DFT results

Cd2SiMoO7 in Cm, -3% uniaxial strain along [010]
functional: DFT-PBEsol
unit-cell parameter a: 6.650 Å
b-axis length: 8.873 Å
c-axis length: 5.132 Å
crystallographic density Dx: 5.124 g cm⁻³
nearest-neighbor distance averaged over all atoms: 1.795 Å
shortest Mo–neighbor distance in the first coordination shell: 1.773 Å

ScGe2SbTe5 in #156
functional: r2SCAN+rVV10
hole eff. mass (directional harmonic avg.): 0.113 m_e

TaO2 in #88
functional: DFT-PBE
E_f: -2.59 eV per atom

SnSi4C5 in #160
functional: GFN1-xTB (tight binding)
bulk modulus K: 199 GPa

T′-Pr2CuO4, at p = 2.5 GPa
functional: DFT-PBE
average DOS within approximately ±0.2 eV of the Fermi level: 1.708 states/eV per atom
spin polarization around the Fermi energy: 95.50 %
maximum spin magnetic moment on a single atom: 1.703 μB
measured: Pr2CuO4 (I4/mmm) at ambient pressure: ordered moment 0.4 μB (for Cu, neutron scattering)

antiperovskite Co3AlC
functional: DFT-PBE
remark: doubtful
average DOS within approximately ±0.2 eV of the Fermi level: 0.532 states/eV per atom

MnZn3 in #123
functional: MS2
computed E_gap: 0.00 eV

calcite-type ZnCO3
functional: DFT (LDA)
computed E_gap: 3.42 eV

monoclinic GaAlO3, +3% strain applied along the [010] axis
functional: MACE-MPA-0+D3(BJ) (machine-learned potential)
E(ε) − E(0): 7.501 meV atom⁻¹
tension-positive uniaxial stress: 7.770 GPa

Sn2CGe in #156
functional: DFT (LDA)
lowest zone-centre optic mode frequency (negative when imaginary): 41.78 cm^-1

InGaSe2 in #160
functional: SevenNet-l3i5+D3(BJ) (machine-learned potential)
second-order elastic constant C44: 7.05 GPa

Ti2SnGeO8 in #35
functional: DFT-PBEsol
S-wave velocity of the polycrystalline material: 4.446 km/s
Debye temperature (elastic): 672.3 K

Co4HfZrNi4 in #65, constrained to the Co4HfZrSi4 lattice
functional: DFT-PBE
average DOS within approximately ±0.2 eV of the Fermi level: 1.028 states/eV per atom
spin polarization around the Fermi energy: -54.21 %
maximum spin magnetic moment on a single atom: 1.336 μB

ZnSnPAs in #24, (001) plane strained biaxially by -3%, remaining dimensions unchanged
functional: DFT-PBE
effective mass of electrons: 0.04 m_e

AuCuIn8 in #21
functional: DFT-PBEsol
volume: 23.7 Å3/atom

GaB3P4 in #38, ordered variant in Ima2
functional: PW91
hole eff. mass (directional harmonic avg.): 0.257 m_e

ZrVNiSi2 in I-4m2
functional: SevenNet-0 (machine-learned potential)
E_f: -0.67 eV per atom

Cu2SnHfO4 in #8
functional: revTPSS
average DOS within approximately ±0.2 eV of the Fermi level: 0.217 states/eV per atom

BaSrZr2O6 in P4/mmm, at 3 GPa
functional: DFT-PBE
volume: 14.6 Å3/atom

MoRuN2 in #194
functional: DFT-PBE
volume: 10.0 Å3/atom

NiAs-type MoN in P63/mmc
functional: DFT-PBEsol
volume: 9.8 Å3/atom
measured: MoN (P63mc): volume 10.01 Å³/atom (diffraction)

W3NbS4Te4 in #156, -1.2% biaxial strain parallel to (0001)
functional: PBE+D3(BJ)
volume: 20.4 Å3/atom

Ti2Ni2InP in R3m
functional: DFT-PBE
remark: without LO-TO splitting
highest optical phonon frequency at Γ: 319 cm^-1

hexagonal-diamond Ge in #194
functional: DFT-PBEsol
second-order elastic constant C44: 38.01 GPa
Poisson's ratio (Hill): 0.217
Vickers hardness predicted by an empirical model: 6.944 GPa
longitudinal wave speed cL in a polycrystal: 4.904 km/s
S-wave velocity of the polycrystalline material: 2.947 km/s
Debye temperature (elastic): 342.4 K
measured: Ge (Fd-3m): Poisson's ratio 0.28, longitudinal speed of sound 5.18 km/s (293 K), Debye temperature 374 K (compiled low-temperature limit); Ge (cubic, Fd-3m): transverse speed of sound 3.2 km/s; Ge (diamond, Fd-3m): Knoop hardness 800 kgf/mm² (298 K)

TiPtPd2Ge2 in #10
functional: DFT-PBE
E_f: -0.44 eV per atom

ScNbO4 in #115
functional: DFT-PBE
volume: 10.8 Å3/atom

ZrTa3C4 in #166
functional: DFT-r2SCAN
E_f: -0.85 eV per atom

CsGaS2-mC16 in #15, (001) plane strained biaxially by +2.4%, remaining dimensions unchanged
functional: RPBE
computed E_gap: 2.92 eV

Zr3Cu2Zn in #227
functional: DFT-PBEsol
average DOS within approximately ±0.4 eV of the Fermi level: 1.004 states/eV per atom

WMoS4, 2D form
functional: DFT-r2SCAN
EA: 4.09 eV

orthorhombic CsPbBr3 in #62, (001) plane strained biaxially by +2.4%, remaining dimensions unchanged
functional: PET-OMAD-S (machine-learned potential)
E(ε) − E(0): 4.040 meV atom⁻¹
mean in-plane normal stress in the tension-positive convention: 0.680 GPa

tetragonal HfO2, strained +3% in shear between [001] and [100]
functional: PW91
E(ε) − E(0): 0.495 meV atom⁻¹
shearing stress: 0.452 GPa